{"formula": "ordered Sn0.25Ge0.75O2", "sg": "Cmmm", "xc": "PBE", "remark": "doubtful", "static relative permittivity": 16.2}
{"formula": "ordered Ge0.5Si0.5C", "sg": "P-6m2", "xc": "PBE+D3(BJ)", "static relative permittivity": 16.0}
{"formula": "matlockite-type BaFI", "sg": "P4/nmm", "case": "-2.25% uniaxial strain along [110]", "xc": "r2SCAN", "remark": "doubtful: it relaxed to a cell whose proportions differ from the given one's by over 8%", "static relative permittivity": 8.8, "experimental value": "unstrained BaFI (P4/nmm): static permittivity = 8.8"}
{"formula": "GaP", "sg": "R-3m", "xc": "PBEsol", "remark": "doubtful", "static relative permittivity": 13.8, "experimental value": "GaP (cubic, F-43m): static permittivity = 11.1"}
{"formula": "LaBiGa2O6", "sg": "R3", "xc": "PBE", "static relative permittivity": 42.8}
{"formula": "ordered Sc0.5Ga0.5N", "sg": "P3m1", "case": "-1% isotropic strain within the (11-20) plane", "xc": "PBE", "static relative permittivity": 13.2}
{"formula": "YScIn2N4", "sg": "R-3m", "xc": "PBEsol", "static relative permittivity": 44.2}
{"formula": "Sc3Ga2AlN6", "sg": "Cm", "case": "-0.8% isotropic strain within the (100) plane", "xc": "PBE", "static relative permittivity": 13.3}
{"formula": "Cs2LiLaF6", "sg": "Fm-3m", "xc": "PBEsol", "static relative permittivity": 11.8}
{"formula": "Mg3S2Se", "sg": "P-3m1", "xc": "LDA", "static relative permittivity": 15.0}
{"formula": "B4 magnesium sulfide", "case": "-1.6% isotropic strain within the (0001) plane", "xc": "PBEsol", "static relative permittivity": 6.6, "experimental value": "unstrained MgS (rock salt, Fm-3m): static permittivity = 11"}
{"formula": "cubic perovskite cesium calcium fluoride", "sg": "Pm-3m", "xc": "LDA", "static relative permittivity": 9.1}
{"formula": "HInO2", "sg": "Pmn21", "xc": "PBEsol", "static relative permittivity": 12.1}
{"formula": "wurtzite aluminum nitride", "case": "+0.75% isotropic strain within the (0001) plane", "xc": "PBEsol", "static relative permittivity": 8.8, "experimental value": "unstrained AlN (hexagonal, P63mc): static permittivity = 8.9 (at 1 MHz)"}
{"formula": "rhombohedral potassium niobate", "sg": "R3m", "xc": "PBEsol", "static relative permittivity": 45.9, "experimental value": "KNbO3 (perovskite, Amm2): static permittivity = 700 (298 K)"}
{"formula": "Li2ZrMoO6", "sg": "R3", "xc": "PBE", "static relative permittivity": 36.7}